DFT results

Q: What does MACE-MPA-0 (machine-learned potential) give for HfSnS4 in P-4m2?
A: The volume is 22.1 Å³ per atom.

Q: What does DFT-PBEsol give for PtNi3Ge4 in Cmmm?
A: The volume is 13.4 Å³ per atom.

Task: estimate the DFT-PBE result for InB5N6 in P3m1.
Answer: volume 7.4 Å³ per atom

Q: What does PET-OMAD-S+D3(BJ) (machine-learned potential) give for InGaSc2N4 in P-42m?
A: The volume is 13.5 Å³ per atom.

As measured, TiN (Fm-3m) has a volume of 9.51 Å³/atom (diffraction).
Q: What does rev-vdW-DF2 give for rock-salt TiN?
A: The volume is 9.5 Å³ per atom.

Task: estimate the rev-vdW-DF2 result for SnGeSeTe in Pm (at 1.5 GPa).
Answer: volume 26.6 Å³ per atom

Task: estimate the PET-OMat-S (machine-learned potential) result for MgPbS2 in P4/mmm.
Answer: volume 23.2 Å³ per atom

Q: What does DFT-r2SCAN give for Co4NiIrCu2 in P2/m?
A: The volume is 11.6 Å³ per atom.